DFT results

crystal & symmetry & system & theory & remark & elastic-constant Debye temperature T$_{D}$ [K] & lab value \\
\hline
TiRhCoGa & F$\bar{4}$3m & - & r²SCAN & not the ground state & 435.9 & - \\
CaPdAu & Imma & - & PBEsol & - & 260.7 & - \\
PbHgS$_{2}$ & P4/mmm & - & PBEsol & - & 202.7 & - \\
CuAlS$_{2}$ & P4$_{2}$/m & - & r²SCAN & - & 198.4 & - \\
La$_{4}$InSbSe$_{2}$ & P2/m & - & r²SCAN & - & 226.6 & - \\
FePdNi & Ama2 & - & EAM (force field) & doubtful: it relaxed to a cell whose proportions differ from the given one's by over 8% & 293.2 & - \\
Mg$_{3}$LuTi$_{2}$N$_{3}$O$_{3}$ & C2/m & - & PBEsol & - & 747.1 & - \\
Nb3Zr2W3 & Immm & - & r²SCAN & - & 247.2 & - \\
Zn6SSeTe4 & Cm & - & r²SCAN & - & 197.5 & - \\
CrInAl$_{2}$ & I4/mmm & - & PET-OMat-S (machine-learned potential) & - & 392.5 & - \\
HfTaNb & P3m1 & - & r²SCAN & - & 235.5 & HfTaNb (alloy, Im-3m): Debye temperature = 189 K (calorimetric, relaxation calorimetry) \\
CuTi & Pm$\bar{3}$m & lattice fixed to that of CuHf & PBEsol & - & 315.4 & unstrained Cu0.5Ti0.5 (alloy, amorphous): Debye temperature = 326 K (calorimetric, melt-spun ribbon, from low-temperature T^3 term, pulse calorimetry) \\